When Cd2HgZnTe4 [P3m1] is calculated with GGA-PBE, the average volume per atom is 34.7 Å³/atom.

When Cr3SnO8 [No. 12] is calculated with MACE-MPA-0 (machine-learned potential), the lowest optical phonon frequency at Γ (imaginary shown as negative) is 116.8 cm⁻¹.

We ran AM05 on TiOF [R-3m] (+1% biaxial strain in the (0001) plane) and found that its net magnetization is 0.33 μB per atom.

When La3YFe4O12 [No. 229] is calculated with DFT-LDA (remark: doubtful: it includes the strain energy of another functional's geometry), the ΔEf is -2.75 eV/atom.

When antifluorite Rb2O is calculated with GGA-PBE, the average volume per atom is 27.1 Å³/atom. When it is measured, the volume is 25.52 Å³/atom (diffraction).

We ran GGA-PBEsol on TiMo3N4 [No. 10] and found that its electronic DOS in a window of about ±0.2 eV centered on the Fermi energy is 0.408 states/eV per atom.

When a freestanding sheet of In6TeSSe4 (+3.2% in-plane uniaxial strain perpendicular to the shortest lattice vector) is calculated with PBE+rVV10L (remark: doubtful), the EA is 4.51 eV.

We ran GGA-PBEsol on ordered Ga0.5Al1.5O3 [No. 148] (under biaxial strain of +1% in the (0001) plane) and found that its theoretical band gap is 4.22 eV. When Ga0.5Al1.5O3 (alloy, R-3c) is measured, the band gap is 7.88 eV (film, XPS energy-loss onset).

When SrAl2HfO6 [No. 123] is calculated with GGA-PBEsol (remark: doubtful), the hole effective mass (harmonic mean over directions) is 1.775 m0.

When CuNbO3 [No. 9] is calculated with r²SCAN (remark: doubtful), the hole effective mass (harmonic mean over directions) is 3.315 m0.

When TaS4 [No. 124] is calculated with WC, the average volume per atom is 18.3 Å³/atom.

We ran r²SCAN on NbAu7 [Im-3m] and found that its average volume per atom is 17.7 Å³/atom.

We ran GGA-PBE on ReMoN2O2 [No. 7] (at 6 gigapascals) and found that its lattice parameter a is 4.970 Å, its b-axis lattice constant is 4.752 Å, its unit cell dimension c is 5.209 Å, its crystallographic density Dx is 9.527 g/cc, its nearest-neighbor distance averaged over all atoms is 2.008 Å and its distance from molybdenum to the closest atom in its first coordination shell is 2.012 Å.

When Nb4TaVC2N4 [No. 8] (-1% uniaxial strain parallel to [100]) is calculated with r²SCAN, the d_max from Ta to its first coordination shell is 2.223 Å and the mean transverse normal strain is 0.224 %.

We ran SevenNet-0 (machine-learned potential) on T1-phase NaNbO3 (under biaxial strain of -4.5% in the (001) plane) and found that its average volume per atom is 11.5 Å³/atom. As measured, unstrained NaNbO3 (Pbcm) has a volume of 11.92 Å³/atom (diffraction).

When MgSn2GeO4 [No. 8] (at 1 gigapascals) is calculated with rev-vdW-DF2, the average volume per atom is 14.9 Å³/atom.

We ran GGA-PBEsol on TaRu2 [Fd-3m] (on the lattice of TaFe2) and found that its nearest-neighbor distance averaged over all atoms is 2.506 Å and its average distance from the Ru site to its 6 nearest neighbors is 2.369 Å.

When In5GaP6 [P31m] is calculated with GGA-PBEsol (remark: doubtful), the static εr is 13.5.

We ran PW91 on Ni4GeSi3 [Pm] and found that its average volume per atom is 12.7 Å³/atom.

We ran GGA-PBEsol on Zr2AlBiTe2 [No. 115] and found that its crystallographic density Dx is 8.054 g/cc, its nearest-neighbor distance averaged over all atoms is 2.942 Å, its lattice parameter a is 3.992 Å, its unit cell dimension c is 8.716 Å and its average distance from the Al site to its 8 nearest neighbors is 2.933 Å.

When BaPbHf2O6 [Pmm2] is calculated with GGA-PBEsol, the Debye temperature from elastic constants is 413.4 K.

When ZrTaNb2N4 [No. 25] (under biaxial strain of +2.4% in the (001) plane, other dimensions fixed) is calculated with GGA-PBEsol, the nearest-neighbor distance averaged over all atoms is 2.223 Å, the distance from tantalum to the closest atom in its first coordination shell is 2.213 Å and the d_max from Ta to its first coordination shell is 2.239 Å.

When Ta2NbC3 [No. 187] (-2% uniaxial strain parallel to [0001]) is calculated with r²SCAN (remark: doubtful: the k-mesh, or the interpolation on it, may be too coarse), the lattice parameter a is 3.728 Å, the unit cell dimension c is 12.94 Å, the nearest-neighbor distance averaged over all atoms is 2.152 Å, the distance from carbon to the closest atom in its first coordination shell is 2.150 Å and the d_max from C to its first coordination shell is 2.162 Å.

We ran HSE06@PBE on BaSrMg4Bi4 [P-3m1] (-1.2% uniaxial strain along [1-100]) and found that its theoretical band gap is 0.97 eV.